DFT results

crystal, symmetry, theory, remark, result, measured
fcc metallic silver, -, PBEsol, -, V/N 17 Å^3/atom, volume = 16.87 Å³/atom (diffraction)
Hf3Fe, Cmcm, MS0, -, enthalpy of formation -0.1 eV/atom, -
CaRuFeP2, I-4m2, vdW-DF2, -, V/N 17 Å^3/atom, -
orthorhombic molybdenum monoboride, -, HSE06, "doubtful: the k-mesh, or the interpolation on it, may be too coarse", DOS within ~0.2 eV of E_F 0.342 states/eV per atom; avg. Fermi velocity v_F 7.318 10⁵ m/s, -
CdZr3C2, "P63/mmc, No. 194", HSE06, -, DOS within ~0.4 eV of E_F 0.327 states/eV per atom, -
CSe2, P-3m1, r2SCAN, -, DOS within ~0.4 eV of E_F 0.537 states/eV per atom, -
ordered NbSSe0.5Te0.5, "Pm, No. 6", r2SCAN+rVV10, -, avg. 1NN shell distance (Nb site) 2.549 angstrom, -
MnLi3Zn4, "P4/mmm, No. 123", MACE-MPA-0 (machine-learned potential), -, bulk modulus B_0 42 GPa, -